First-principles data

Formula, Space group, System, Method, Remark, Result, lab value
Hf2Pb, I4/mmm, -, "PBEsol, from the Fermi surface", -, average plasma frequency 3.88 eV, -
Ti4CaCN4, "R-3m, no. 166", -, r²SCAN, -, average volume per atom 10.4 Å^3/atom, -
HgAl2S4, I-4, -, r²SCAN+rVV10, -, total magnetic moment per atom 0.00 Bohr magnetons per atom, -
SrBi2Ta2O9, I4/mmm, -, "r²SCAN, averaged at 300 K", -, ⟨mh*⟩ 3.85 m₀, -
ZnSrNF, "R-3m, no. 166", -, r²SCAN, -, ρ_calc 5.33 g/cm^3; energy relative to competing phases 86 meV atom⁻¹; cohesive energy per atom 4.01 eV atom⁻¹, -
ScLuK2S4, "P-3m1, no. 164", -, HSE06, -, ΔHf -1.99 eV atom⁻¹, -
HfSeI, "P42/mmc, no. 131", -, r²SCAN+rVV10, -, ρ_calc 7.83 g/cm^3; energy relative to competing phases 17 meV atom⁻¹; cohesive energy per atom 4.87 eV atom⁻¹; N(EF) 0.40 per eV per atom, -
ordered Hf0.2Zr0.8C, "I4/m, no. 87", -, GGA-PBEsol, -, "PBEsol orientation-averaged coefficient of linear thermal expansion α at room temperature in the full quasiharmonic approximation 5.7 ppm/K; degree of compensation of positive thermal expansion by NTE modes at room temperature, calculated with PBEsol 0.0 %", -
WTeO6, "P21/c, no. 14", element: Te, "r²SCAN, harmonic", -, RMS displacement of Te along one axis at 298 K (r2SCAN) 0.051 Å, -
AlLiSbN3, "P21, no. 4", -, r²SCAN+rVV10, -, ρ_calc 4.49 g/cm^3; energy relative to competing phases 133 meV atom⁻¹; cohesive energy per atom 4.36 eV atom⁻¹, -
BiTaO2F4, I-4m2, -, "HSE06, on the structure from r²SCAN, of the electrons alone, at long wavelengths", -, HSE06 birefringence 0.309; index of refraction calculated with HSE06 1.923, -
Y2SrSe4, "P2/m, no. 10", -, r²SCAN+rVV10, -, m*e along the lightest axis 0.30 m₀; largest principal value of the conduction-band effective mass tensor 3.07 m₀; electron density-of-states effective mass 0.66 m₀; energy separation to the next conduction band at the CBM 1.50 eV; minimum energy separation to the next conduction band for states near the CBM 1.39 eV; effective hole mass mh* along the direction of smallest mass 0.42 m₀, -
MoLiF4, "Cmmm, no. 65", -, "harmonic phonons (r²SCAN+U, with PBE+U's Born charges)", -, "r2SCAN+U frequency of the lowest zone-center optical mode (imaginary reported as negative) 53 cm-1; max. phonon frequency at q = 0 (r2SCAN+U, without NAC) 541 cm-1; minimum phonon frequency over cell-doubling q-points calculated with r2SCAN+U (negative values indicate imaginary modes) 64 cm-1; lowest phonon frequency ω_min in r2SCAN+U (negative if imaginary, otherwise set to 0) 0 cm-1; upper limit of the r²SCAN+U phonon spectrum 607 cm-1; mean phonon wavenumber at the r²SCAN+U level 289 cm-1", -
Cu2SrKP2, "P-3m1, no. 164", -, r²SCAN+rVV10, -, ρ_calc 4.09 g/cm^3; energy relative to competing phases 12 meV atom⁻¹; cohesive energy per atom 3.71 eV atom⁻¹; N(EF) 0.20 per eV per atom, -
IrNi2Li2Si, "P-3m1, no. 164", -, GGA-PBE, -, average volume per atom 11.2 Å^3/atom, -
Be4IBrF6, C2, -, r²SCAN, -, ρ_calc 2.87 g/cm^3; energy relative to competing phases 39 meV atom⁻¹; cohesive energy per atom 4.74 eV atom⁻¹, -
GaSe, Pnnm, -, HSE06, -, average volume per atom 26.6 Å^3/atom, GaSe (P63/mmc): volume = 24.13 Å³/atom (diffraction)
Ti3O4F4, "Pm, no. 6", -, r²SCAN, -, ΔHf -3.45 eV atom⁻¹, -
AlAuCd2Te4, "I-42m, no. 121", -, r²SCAN+rVV10, -, electron density-of-states effective mass 0.09 m₀; m*e along the lightest axis 0.09 m₀; largest principal value of the conduction-band effective mass tensor 0.10 m₀; energy separation to the next conduction band at the CBM 1.44 eV; valence-band DOS effective mass 0.73 m₀; effective hole mass mh* along the direction of smallest mass 0.43 m₀, -
NbTiNdO6, "P21/c, no. 14", -, DD-r²SCANH, 4f levels left out, theoretical band gap Eg 5.05 eV, -
RbCdSb, P213, -, r²SCAN, -, average volume per atom 38.2 Å^3/atom, -
ScRbSe2, "R-3m, no. 166", -, r²SCAN+rVV10, without LO-TO splitting, highest optical phonon frequency at Γ 278 cm-1, -
NbLi3O4, "C2/m, no. 12", -, r²SCAN+rVV10, -, theoretical band gap Eg 4.74 eV, -
TlKBr2, "P4/mmm, no. 123", -, LDA, -, total magnetic moment per atom 0.00 Bohr magnetons per atom, -